| Crystal | Symmetry | System | Theory | Remark | Electron effective mass m* [m₀] | experimental value |
|---|---|---|---|---|---|---|
| rock salt NaCl | Fm-3m | at a pressure of 4 GPa | revPBE | - | 0.40 | - |
| 3C-SiC | F-43m | at 20 GPa | GGA-PBEsol | - | 0.28 | SiC (3C, F-43m) at ambient pressure: electron mass 0.32 m_e (conductivity) |
| cubic BAs | - | (001) biaxial strain, ε = +1.2% | GGA-PBEsol | - | 0.30 | - |
| NaCl-type SrS | - | (001) biaxial strain, ε = +3.6% | DFT-LDA | doubtful | 0.42 | - |
| InBN$_{2}$ | P-4m2 | - | GGA-PBEsol | - | 0.16 | - |
| K2HgO2 | I4/mmm | - | GLLB-SC | - | 1.15 | - |
| rhombohedral KNbO3 | R3m | -0.75% biaxial strain in the (0001) plane | RPBE | - | 1.22 | - |
| defect chalcopyrite ZnGa2Se4 | I-4 | - | GGA-PBEsol | - | 0.13 | - |
| Al4AsP3 | P-43m | - | WC | - | 0.29 | - |
| In3AlN4 | R-3m | - | r²SCAN | - | 0.14 | - |
| wurtzite ZnS | P63mc | -3% biaxial strain in the (11-20) plane | GGA-PBEsol | - | 0.18 | unstrained ZnS (P63mc): electron mass 0.28 m_e (experimental value quoted from Madelung's 1992 compilation) |
| cubic BaF2 | Fm-3m | -1.5% uniaxial strain along [110] | DFT-LDA | - | 0.48 | - |
| B1 BaS | - | (111) biaxial strain, ε$_{∥}$ = +1.5%, ε$_{⊥}$ = 0 | revPBE | - | 0.47 | - |
| hexagonal Na3Sb | P63/mmc | - | GGA-PBE | - | 0.07 | - |
| berndtite (SnS$_{2}$) | P-3m1 | (0001) biaxial strain, ε = -0.5% | PBE+D3 | - | 0.43 | - |
| c-BN | - | (110) biaxial strain, ε$_{∥}$ = +3%, ε$_{⊥}$ = 0 | mBJ | - | 0.41 | - |
| B2PN | Cm | - | r2SCAN+rVV10 | doubtful | 0.42 | - |
| B1 CaO | - | - | GLLB-SC | - | 0.63 | CaO (phase not stated): electron mass 0.5 m_e (700 K, Hall mobility) |
| ordered Sc$_{0.5}$Al$_{0.5}$N | P-4m2 | (100) biaxial strain, ε = +1.5% | GGA-PBEsol | - | 0.61 | - |
| BaMg$_{2}$Sb$_{2}$ | P-3m1 | at a pressure of 3 GPa | AM05 | - | 0.31 | - |
| ordered In$_{0.5}$Sc$_{0.5}$N | P3m1 | - | GGA-PBEsol | - | 0.20 | - |
| Li$_{4}$H$_{3}$Cl | Pm-3m | - | r2SCAN+rVV10 | doubtful | 0.53 | - |
| YAlNAs | P3m1 | - | PW91 | doubtful | 0.86 | - |
| SrMoS$_{4}$ | I4$_{1}$/a | - | GGA-PBE | - | 0.85 | - |